Simulation summary

Experimentally, BaGeMn (P4/nmm) has an ordered moment of 3.7 μB (powder, for Mn, neutron diffraction). At the r²SCAN level, BaGeMn in P4/nmm, no. 129 shows a maximum local moment m_max of 4.09 μ_B, a magnetic polarization J of 0.00 T, an absolute spin polarisation at the Fermi level of 0.00 % and an E(lowest non-FM order) − E(FM) of -231 meV per magnetic atom.
At the r²SCAN level, O6Sr2TaW in I4/m, no. 87 shows a net magnetic moment μ of 0.00 Bohr magnetons per atom.
According to r²SCAN, the Fe5GdSc4(120) surface in P4/m, no. 83 has a surface energy per unit area of 1.27 J m⁻².
At the r²SCAN level, AgCa2Ni in C2/m, no. 12 shows a crystal density of 4.00 g/cm³, a signed distance to the hull of all other phases (positive above) of 6 meV per atom, an atomization energy per atom of 3.13 eV atom⁻¹ and a DOS at E_F of 0.60 per eV per atom.
At the r²SCAN+U level, ZnFeScO4 in P4122 shows a maximum local moment m_max of 4.01 μ_B, a magnetic polarization J of 0.00 T and an E(lowest non-FM order) − E(FM) of -5.9 meV per magnetic atom.
At the r²SCAN+rVV10 level, GaGe2Sb in I-42d, no. 122 shows a modulus of rigidity (G) of 40 GPa and a Young's modulus of 98 GPa.
According to derived from DFT (r²SCAN), CaNNa21O37Zr12 in Cm, no. 8 (start: r²SCAN) has a r²SCAN bandgap before the G₀W₀ correction of 2.95 eV.
At the r²SCAN with spin-orbit coupling level, Bi4PoSeTe4 in C2/m, no. 12 shows an E_inv (r2SCAN, negative for inverted bands) of -0.62 eV.
According to PBEsol, Co2Ga4Li3Pt7 in P4/nmm, no. 129 has a modulus of rigidity (G) of 70 GPa and a Young's modulus of 187 GPa.
At the r²SCAN level, O6Sr3TiY in R-3c, no. 167 shows a bulk modulus B_0 of 112 GPa.
According to r²SCAN, NiPd6Hg5 in P4/mmm has a bulk modulus B_0 of 136 GPa.
In the lab, NaN3 (R-3m) shows a density of 1.846 g/cm³ (F5_1, trigonal). At the r²SCAN level, NaN3 in R-3m shows a crystal density of 1.88 g/cm³, a signed distance to the hull of all other phases (positive above) of -18 meV per atom and an atomization energy per atom of 3.99 eV atom⁻¹.